First-principles data

Q: What does r2SCAN+rVV10 give for Mg3O4Zn [I4/mmm, no. 139]?
A: The volume per atom is 9.3 Å^3/atom.

Task: estimate the DFT-PBEsol result for Al9Nd2Rh3(100) [Cmcm, no. 63].
Answer: electron work function 3.90 eV

Task: estimate the HSE06+D3 result for Al2SiTe [I-42d].
Answer: volume per atom 25.3 Å^3/atom

Task: estimate the TASK result for PtIn6Ge2O9 [Fm-3m].
Answer: calculated TASK lowest direct band gap minus fundamental band gap 0.08 eV

Q: What does r2SCAN+rVV10 give for CaCdSe2 [P-4m2]?
A: The magnetization M is 0.00 μB per atom.

Task: estimate the r2SCAN+DMFT at 600 K with no U on the anions and a fixed double counting result for AsMn3 [Cmcm, no. 63].
Answer: daylight transmittance of a 10 nm film of the metal from dynamical mean-field theory 25 %, calculated paramagnetic-state gap in the dynamical mean-field theory calculation of optical properties 0.0 eV, ratio of DMFT to DFT optical spectral weight up to 0.5 eV 67 %, α(5000 nm) from DMFT 20.1 per μm, DMFT reflectance at 5000 nm 78 % and flat-surface solar absorptivity calculated by DMFT 43.5 %

Q: What does r2SCAN+rVV10 give for Ag2HgSe2SiTe2 [C2, no. 5]?
A: The magnetization M is 0.00 μB per atom.

Task: estimate the DFT-r2SCAN result for Ge2Mg6Si(013) [Immm, no. 71].
Answer: γ_surf 0.66 J/m2

Task: estimate the r2SCAN, from the Fermi surface result for half-Heusler MgPtSb [F-43m].
Answer: average plasma frequency ωp 6.35 eV

Q: What does DFT-PBEsol give for antiperovskite CNi3Zn?
A: The mass density is 8.18 g/cc, the energy relative to the most stable decomposition products is 104 meV/atom and the total density of states (TDOS) at EF is 0.95 per eV per atom.

Task: estimate the derived from AMSET without the carriers' screening of phonons (r2SCAN's bands fitted to HSE06's, with spin-orbit coupling), and from the phonons' Boltzmann equation (r2SCAN) result for In3S6Sc [R3, no. 146].
Answer: peak p-type ZT at 900 K with the lattice thermal conductivity scaled from 300 K 0.58

Task: estimate the DFT-HSE06 result for GeO4Zn2 [Pnma, no. 62].
Answer: magnetization M 0.00 μB per atom

Q: What does DFT-r2SCAN give for half-Heusler MnNiSb [F-43m]?
A: The largest atomic magnetic moment is 3.89 μ_B, the magnetisation μ0M is 0.93 T, the abs(P(EF)) is 55 % and the ferromagnetic stabilization energy relative to the lowest competing magnetic order is 161 meV per magnetic atom.
Experimentally, it has an ordered moment of 3.85 μB (for Mn, XMCD sum rules) and a saturation magnetisation of 0.84 T (cubic, 298 K).

Q: What does DFT-HSE06 give for Ca3GeO [Pnma]?
A: The calculated band-gap energy is 0.68 eV.
Experimentally, Ca3GeO (Imma) has an optical gap of 0.8 eV (from a Tauc plot for a direct gap, at room temperature, by diffuse reflectance, on a pressed powder).

Task: estimate the r2SCAN with the gap of HSE06, with independent particles result for Cu2In2S3Se [C2, no. 5].
Answer: maximum refractive index over all polarization directions at a wavelength of 1550 nm 2.83

Q: What does DFT-r2SCAN give for AsCuIn2S2 [Cm, no. 8]?
A: The r2SCAN high-frequency relative permittivity is 10.53.

Q: What does DFT-r2SCAN give for AuCs3O [P6_3/mmc, no. 194]?
A: The volume per atom is 37.8 Å^3/atom.
In experiments on AuCs3O (P63/mmc), the volume is 37.49 Å³/atom (diffraction).

Q: What does r2SCAN+rVV10 give for AgKSe [P4/nmm, no. 129]?
A: The magnetization M is 0.00 μB per atom.

Task: estimate the DFT-r2SCAN result for NTiV [P4/nmm, no. 129].
Answer: relative spread of the superconducting gap over the Fermi surface (r2SCAN, with any SOC correction) 414 %, clean-limit λL (r2SCAN, SOC-corrected where applicable) 47 nm, ξ_clean (r²SCAN, incl. spin-orbit coupling correction, if any) 4861 nm, r2SCAN λ⟨ω²⟩ with spin-orbit correction where applied 566 meV², logarithmic average phonon frequency ω_log in r2SCAN, including any spin-orbit correction 33.6 meV and clean-limit depairing current density 0.93 MA/cm²

Q: What does DFT-r2SCAN give for Ce5Si3 [I4/mcm, no. 140]?
A: The largest atomic magnetic moment is 1.17 μ_B, the magnetisation μ0M is 0.40 T, the abs(P(EF)) is 25 % and the ferromagnetic stabilization energy relative to the lowest competing magnetic order is 27 meV per magnetic atom.

Q: What does r2SCAN+rVV10 give for AsCa2I [R-3m, no. 166]?
A: The mass density is 3.85 g/cc, the energy relative to the most stable decomposition products is -42 meV/atom and the atomisation energy per atom is 3.89 eV/atom.

Task: estimate the DFT-HSE06 result for Ga4Al2O9 [P-3c1].
Answer: calculated band-gap energy 5.59 eV

Q: What does r2SCAN+U, with HSE06's ε∞ give for FeTiO3 [P-1]?
A: The maximum zone-center phonon frequency with LO-TO splitting is 777 1/cm and the greatest of the three principal refractive indices is 2.35.

Q: What does DFT-r2SCAN give for Fe13Ge2(011) [P-1, no. 2]?
A: The γ_surf is 2.09 J/m2.